* half-Heusler LiMgBi (F-43m): r²SCAN volume 26 A^3/atom
* LuF3 (lutetium trifluoride) (P-3m1), [1-100]–[11-20] shear strain: +4.5%: PBEsol wavenumber of the lowest-lying optical phonon at the Brillouin zone centre (negative if imaginary) 121.2 cm^-1, average electronic part of the relative permittivity 2.473, long-wavelength refractive index n_∞ averaged over polarisation directions 1.573; vs measured: unstrained LuF3 (Pnma): electronic permittivity = 2.367 (along b, 295 K, polarized infrared reflectance), refractive index = 1.525 (at 589 nm, only one index listed)